Calculated properties

formula	symmetry	functional	remark	result	measured
1212-type Cu2PrBa2TlO7	-	r2SCAN	4f moments left out	highest magnetic moment on any atom 0.49 μ_B; μ_0M_s 0.00 T; FM stabilisation energy against the most favourable competing order -54 meV per magnetic atom	-
orthorhombic CoMn3	Immm, orthorhombic	r2SCAN	the magnetic order is undecided	highest magnetic moment on any atom 3.48 μ_B; μ_0M_s 0.00 T; magnitude of the spin polarisation P at the Fermi energy 0.0 %; FM stabilisation energy against the most favourable competing order -215 meV per magnetic atom	-
monoclinic CoCuAgF6	Pc, monoclinic	r²SCAN+U	-	highest magnetic moment on any atom 3.03 μ_B; μ_0M_s 0.00 T; FM stabilisation energy against the most favourable competing order -72 meV per magnetic atom	-
orthorhombic NbFeLiO4	Imm2, orthorhombic	r²SCAN+U	-	highest magnetic moment on any atom 3.42 μ_B; μ_0M_s 0.00 T; FM stabilisation energy against the most favourable competing order -35.1 meV per magnetic atom	-
orthorhombic PtYb2S4	Cmmm, orthorhombic	r2SCAN	the magnetic order is undecided	highest magnetic moment on any atom 0.25 μ_B; μ_0M_s 0.00 T; magnitude of the spin polarisation P at the Fermi energy 0.0 %; FM stabilisation energy against the most favourable competing order -2 meV per magnetic atom	-
tetragonal CrSrF4	I4/mcm, tetragonal	HSE06	-	highest magnetic moment on any atom 3.08 μ_B; μ_0M_s 0.52 T; FM stabilisation energy against the most favourable competing order 0.0 meV per magnetic atom	-
cubic ZnMgGd2	Fm-3m, cubic	PBE	-	highest magnetic moment on any atom 7.16 μ_B; μ_0M_s 1.71 T; magnitude of the spin polarisation P at the Fermi energy 3 %; FM stabilisation energy against the most favourable competing order 11 meV per magnetic atom	-
orthorhombic NiTeO3 (nickel tellurite)	Pnma, orthorhombic	r²SCAN+rVV10	-	highest magnetic moment on any atom 1.62 μ_B; μ_0M_s 0.00 T; FM stabilisation energy against the most favourable competing order -43 meV per magnetic atom	ordered moment = 1.88 μB (for Ni, along b, 2.5 K, neutron powder diffraction)
cubic FeBiSr2O6	Fm-3m, cubic	r²SCANh	-	highest magnetic moment on any atom 3.92 μ_B; μ_0M_s 0.00 T; FM stabilisation energy against the most favourable competing order -119 meV per magnetic atom	-
orthorhombic ReFeO4	Immm, orthorhombic	r2SCAN	-	highest magnetic moment on any atom 3.71 μ_B; μ_0M_s 0.73 T; magnitude of the spin polarisation P at the Fermi energy 100 %; FM stabilisation energy against the most favourable competing order 88 meV per magnetic atom	-
orthorhombic NbFe2HgO6	Immm, orthorhombic	r²SCAN+U	-	highest magnetic moment on any atom 3.90 μ_B; μ_0M_s 0.00 T; FM stabilisation energy against the most favourable competing order -107 meV per magnetic atom	-
Co2P3O10	P21	r²SCAN+U	-	highest magnetic moment on any atom 2.98 μ_B; μ_0M_s 0.00 T; FM stabilisation energy against the most favourable competing order -7 meV per magnetic atom	-
orthorhombic FeUB2	Pnma, orthorhombic	r2SCAN	-	highest magnetic moment on any atom 1.53 μ_B; μ_0M_s 0.38 T; magnitude of the spin polarisation P at the Fermi energy 46 %	-
full-Heusler TiCo2Si	-	r2SCAN	-	highest magnetic moment on any atom 1.17 μ_B; μ_0M_s 0.50 T; magnitude of the spin polarisation P at the Fermi energy 100 %; FM stabilisation energy against the most favourable competing order 144 meV per magnetic atom	saturation moment per atom = 0.49 μB (L2_1 Heusler, 5 K, SQUID magnetometry)
ZrMnAl	Imma	r2SCAN	-	highest magnetic moment on any atom 3.42 μ_B; μ_0M_s 0.53 T; magnitude of the spin polarisation P at the Fermi energy 25 %; FM stabilisation energy against the most favourable competing order 8 meV per magnetic atom	-
tetragonal Fe4MnTiSi2	P4/mmm, tetragonal	PBE	-	highest magnetic moment on any atom 2.44 μ_B; μ_0M_s 0.39 T; magnitude of the spin polarisation P at the Fermi energy 100 %; FM stabilisation energy against the most favourable competing order 31 meV per magnetic atom	-